crystal	space group	system	functional	result	experiment
InGaP2	P3m1, #156	(11-20) face, film thickness 6.0 Å	PET-MAD-S 1.6+D3(BJ) (machine-learned potential)	surface energy per unit area 0.85 J/m^2	-
fluorite SrF2	Fm-3m	-	PET-MAD-S 1.6 (machine-learned potential)	mean atomic volume 16.2 Å3/atom	volume = 16.26 Å³/atom (diffraction)
Pd2GeSi	Pmc2_1, #26	-	DFT-PBEsol	mean atomic volume 15.2 Å3/atom	-
CaNi2P2	I4/mmm, #139	(100) face, film thickness 7.7 Å	DFT-PBEsol	⟨d_NN⟩ 2.329 angstrom; slab thickness d between the centres of the outermost atoms 5.984 angstrom; minimum nearest-neighbour distance 2.166 angstrom	-